crystal; space group; case; functional; remark; result; experimental value
MnNiSe2S2; Cm; -; rev-vdW-DF2; -; "electronic DOS in a window of about ±0.4 eV centered on the Fermi energy 0.514 states/eV per atom; spin polarisation of the electronic states near the Fermi level -17.71 %; largest atomic spin magnetic moment 2.551 μB; mixing enthalpy with respect to C2/m MnNiS4 and C2/m MnNiSe4 0.932 meV/atom"; -
Zr2CrTiMn2; Cmcm; -; GGA-PBEsol; doubtful: the cell and its end members may not have kept one structure; mixing enthalpy with respect to P63/mmc Zr2CrMn3 and P63/mmc Zr2CrTi3 -39.05 meV/atom; -
Zr4PdAg; P4/mmm; (101) surface, 12.6 Å film; r2SCAN+SOC; -; electronic DOS in a window of about ±0.2 eV centered on the Fermi energy 0.801 states/eV per atom; -
Ba2N; R-3m; -; r²SCAN; -; "lattice parameter a 4.010 Å; unit-cell parameter c 22.93 Å; D_calc 4.505 g/cc; mean distance to the closest neighbouring atom 2.752 Å; min. internuclear distance 2.752 Å"; a = 4.029, c = 22.425 Å (293 K, diffraction)
Y3Cu2In3; P-62m; -; PET-OMat-S (machine-learned potential); -; "Hill-averaged shear modulus GH 26.74 GPa; polycrystalline Young's modulus (Hill) 70.33 GPa; C11 94.77 GPa; C12 52.83 GPa; C13 50.14 GPa; C33 78.07 GPa"; -
Ti8Al5Ga; Immm; -; GGA-PBEsol; -; enthalpy of formation -0.4 eV/atom; -
(001)-oriented MoSi2 surface; Pnma; 12.5 Å thin film; HISS; -; E_vac − EF 3.7 eV; MoSi2 (I4/mmm): work function 4.73 eV
(001)-oriented fcc Rh surface; -; 5.7 Å thin film; r²SCAN; -; E_vac − EF 4.9 eV; Rh (fcc, Fm-3m): work function 4.98 eV (298 K)
(110)-oriented SnAu surface; Pm-3m; 14.8 Å thin film; PBEsol+D3(BJ); -; calculated band-gap energy 0.0 eV; bulk SnAu (B8_1, P63/mmc): band gap 0 eV (a metal, no gap)
rhombohedral BaBiO3; -; -; r²SCAN; -; electronic DOS in a window of about ±0.4 eV centered on the Fermi energy 0.039 states/eV per atom; -
TaNbRu4Co2; P4/mmm; neutral tantalum-site vacancy (V_Ta), calculated in a cell of 32 atoms; r²SCAN; -; electronic DOS in a window of about ±0.4 eV centered on the Fermi energy 1.167 states/eV per atom; -
Ag3Br5; C2/m; -; r²SCAN; -; enthalpy of formation -0.5 eV/atom; -
(110)-oriented Ta5Fe surface; P4/mmm; 9.0 Å thin film; AM05; -; calculated band-gap energy 0.0 eV; -
In4TeSe2S; Pm; tin replacing indium (Sn_In) (site 4 of 8), substituted fraction x = 1/16; DD-RSH-CAM; -; "calculated width of the largest electronic gap close to EF 0.250 eV; calculated gap between the highest occupied and lowest unoccupied levels 0.000 eV"; -
Mg5Y3; Cmmm; zinc replacing magnesium (Zn_Mg) (site 3 of 3), substituted fraction x = 1/20; r2SCAN+SOC; -; electronic DOS in a window of about ±0.4 eV centered on the Fermi energy 0.743 states/eV per atom; -
Sc6PtSe5; C2/m; -; HSE; -; electronic DOS in a window of about ±0.4 eV centered on the Fermi energy 0.305 states/eV per atom; -